First-principles data

PBE+D3(BJ) gives orthorhombic WMoSe4 (space group #51) (+2% isotropic strain within the (100) plane) an energy relative to the unstrained cell of 10.32 meV/atom and a mean in-plane stress, positive in tension of 4.220 GPa.

PBEsol predicts that monoclinic hafnium(IV) oxide has a volume of 11.5 Å³ per atom. When it is measured, the volume is 11.53 Å³/atom (diffraction).

PBEsol predicts that rhombohedral In2GaAlO6 (space group #146) has a mean electron mass of 0.21 electron masses.

PBEsol+U gives monoclinic nickel tungsten oxide (uniaxial strain ε = -0.75% along [001]) a largest spin moment on one atom of 1.790 μB. When NiWO4 (P2/c) is measured, the ordered moment is 2.25 μB (for Ni, by neutron diffraction, on a single crystal).

MACE-MPA-0 (machine-learned potential) gives trigonal NaAuCl2 (space group #156) a lowest optical phonon at the zone centre (negative if imaginary) of 14.64 cm⁻¹.

vdW-DF-cx predicts that hexagonal PtGe (platinum monogermanide) (space group #194) has an energy of formation of -0.35 eV per atom. Measurements on PtGe (Pnma) find a formation enthalpy of -90.79 kJ/mol (direct synthesis calorimetry).

PBE gives monoclinic SnSi3CGe3 (space group #8) a volume of 20.2 Å³ per atom.

PBE gives orthorhombic SrMgF4 (strontium magnesium tetrafluoride) (space group #36) a static permittivity of 11.8.

PBE+D3 gives LiSbO2 (space group P3m1) (at 1 GPa) a volume of 14.9 Å³ per atom.

PBE gives monoclinic SnWS5 (space group #5) (shear strain of +4.5% between the [010] and [100] directions) (remark: doubtful: the cells may differ in a second way, such as a distortion that only some of them made, so their differences needn't come from the stated change) a mean electron mass of 0.64 electron masses.

PBEsol predicts that InAl2GaAs3Sb (space group P1) (P1 order with 58% unlike pairs) (remark: doubtful: it relaxed to a cell whose proportions differ from the given one's by over 8%) has a volume of 25.5 Å³ per atom.

GFN1-xTB (tight binding) gives trigonal Sn7Si (space group #156) (-1.5% isotropic strain within the (0001) plane) a volume of 32.1 Å³ per atom.